DFT results

FeRbS₂O₈ (P-3, #147) by LDA+U (remark: not the ground state) → largest spin moment on one atom 4.199 μB
(11-20) CuUGe surface (P-6m2, #187), film thickness 4.1 Å by LDA+SOC (remark: doubtful: differences from other cells or methods may come from unequal k-meshes, smearings or other settings) → largest spin moment on one atom 1.526 μB, largest orbital moment on one atom, in size 2.141 μB
lithium azide (C2/m, #12), Mg_{Li} center, site fraction 1/12 by r2SCAN → largest spin moment on one atom 0.042 μB
TbNaSe₂ (R-3m, #166) by HSE06 → largest spin moment on one atom 5.905 μB
NaKRbSb (F-43m, #216), neutral V_{K} center, cell size N_atoms = 32 by r²SCAN0 → largest spin moment on one atom 0.100 μB
Mn₂Ba₂As₂O (C2/m, #12) by vdW-DF → largest spin moment on one atom 3.835 μB
(110) AlNiS₂ surface (I-42d, #122), film thickness 5.5 Å by r2SCAN → largest spin moment on one atom 0.886 μB
Cu₃MnTe₄ (P-43m, #215) by HSE06 → largest spin moment on one atom 4.131 μB
chromium antimony trisulfide (Pnma, #62) by r²SCAN+rVV10 → largest spin moment on one atom 2.877 μB; vs experimental value: ordered moment 2.37 μB (for Cr, neutron powder diffraction)
(010) manganese gallium oxide surface (C2/m, #12), film thickness 6.0 Å by HISS (remark: not the ground state) → largest spin moment on one atom 4.399 μB
Fe₄OF₇ (Imm2, #44) by r2SCAN (remark: doubtful) → largest spin moment on one atom 3.811 μB
(100) EuLiO₂ surface (Pnma, #62), film thickness 5.6 Å by r2SCAN → largest spin moment on one atom 6.016 μB
(110) nickel tungsten oxide surface (P2/c, #13), film thickness 3.5 Å by PBEsol (remark: not the ground state) → largest spin moment on one atom 1.443 μB
InVO₃ (R3c, #161) by HSE06 → largest spin moment on one atom 1.870 μB
(111) ReTl₂Cl₆ surface (Fm-3m, #225), film thickness 11.2 Å by HISS (remark: not the ground state) → largest spin moment on one atom 2.169 μB
(110) Co₃ZrHf₂ surface (P4/mmm, #123), film thickness 8.8 Å by HSE12s (remark: doubtful) → largest spin moment on one atom 1.829 μB
RuAgCsBrCl₅ (P1, #1) by PBEsol → largest spin moment on one atom 1.192 μB, energy of mixing from CsAgRuCl6 and CsAgRuBr6 in the P312 structure -0.903 meV/atom
(101) MnTl₂Cl₂Br₄ surface (I4/mmm, #139), film thickness 22.8 Å by r²SCAN+rVV10 → largest spin moment on one atom 3.095 μB
(100) AgFeKF₆ surface (C2, #5), film thickness 11.8 Å by HSE12 → largest spin moment on one atom 4.374 μB
Ni₃Pt₃Fe₂ (F222, #22) by HSE06 → largest spin moment on one atom 3.647 μB
Pd₃U₃Sb₄ (I-43d, #220) by PBEsol+SOC (remark: doubtful: the moment doesn't fit the electron count, so bands are partly filled on this k-mesh) → largest spin moment on one atom 1.600 μB, largest orbital moment on one atom, in size 2.670 μB
(110) VRb₂F₂Cl₄ surface (C2/m, #12), film thickness 11.2 Å by HSEsol → largest spin moment on one atom 0.810 μB
(0001) neptunium(III) bromide surface (P6₃/m, #176), film thickness 8.7 Å by PBEsol → largest spin moment on one atom 3.735 μB
(001) cubic GaV₄S₈ surface, film thickness 4.8 Å by r²SCAN+rVV10 → largest spin moment on one atom 1.287 μB